First-principles data

formula; space group; system; experimental value; theory; volume [A^3/atom]
C3 S1 Ti4; P63/mmc; -; -; r²SCAN; 11.3
CsCu2Br3; Cmcm; -; volume 29.52 Å³/atom (diffraction); r²SCAN+rVV10; 29.0
chromium antimonate; Cmmm; -; -; GGA-PBE; 11.1
I5 La4 P1; Pmmn; -; -; r²SCAN+rVV10; 37.0
CeLuNp2O6; R3; -; -; r²SCAN; 15.7
Be1 Ca2 N4 Y2; I4/mmm; -; -; r²SCAN; 14.4
Ag1 Na1 S1; P4/nmm; -; -; r²SCAN; 19.7
Al1 Ga3 O6; Cm; -; -; r²SCAN; 10.2
Zr3Sb; Pm-3n; -; -; GGA-PBE; 22.2
Fe3 H3 O9 Si2; P31m; -; -; r²SCAN; 10.5
NbRhSb; P63mc; -; -; GGA-PBE; 19.5
Ta2Co; Pnma; -; Ta2Co (I4/mcm): volume 15.49 Å³/atom (diffraction); GGA-PBE; 15.7
F6 K1 Mn2; Fm-3m; -; -; r²SCAN+U; 14.4
Cl1 Cs1 O6 U2; Cmmm; -; -; r²SCAN; 22.3
La2TaN2; P4/nmm; -; -; r²SCAN; 18.7
Ba1 Mg2 O3; Immm; -; -; r²SCAN; 13.2
KSc2InTe4; R-3m; -; -; HSEsol; 30.6
Na5RhO4; C2/m; -; -; r²SCAN; 14.2
As3 Zr4; I-43d; -; -; r²SCAN; 19.4
CaRhAl4Si2; P4/mmm; -; -; r²SCAN; 17.8
PrNi5; P6/mmm; -; volume 14.17 Å³/atom (diffraction); r²SCAN; 13.9
Co1 Li1 O4 Sb1; C2/m; -; -; r²SCAN; 10.5
lithium orthoniobate; Pmn21; -; Li3NbO4 (C2/m): volume 9.39 Å³/atom (20 K, diffraction); r²SCAN; 11.2
Au1 Ba1 N1 Sr1; Cmcm; -; -; r²SCAN+rVV10; 24.9
Na3RuO4; C2/m; -; -; r²SCAN; 11.7
tantala; Pmmm; -; volume 12.73 Å³/atom (diffraction); r²SCAN; 13.0
ullmannite-type BiIrSe; -; -; -; r²SCAN+D4; 21.1
F6 Fe2 V1; C2/m; -; -; r²SCAN+U; 12.1
Cs1 Cu2 Sb1; Fd-3m; -; -; HSEsol; 42.7
Cs1 Dy1 S2; P63/mmc; -; -; r²SCAN+rVV10; 28.5
Ag1 Ti6 Zn2; I4/mmm; -; -; r²SCAN; 16.4
Al1 La3 Mg1 S7; P63; without spin polarization; -; HSE; 23.0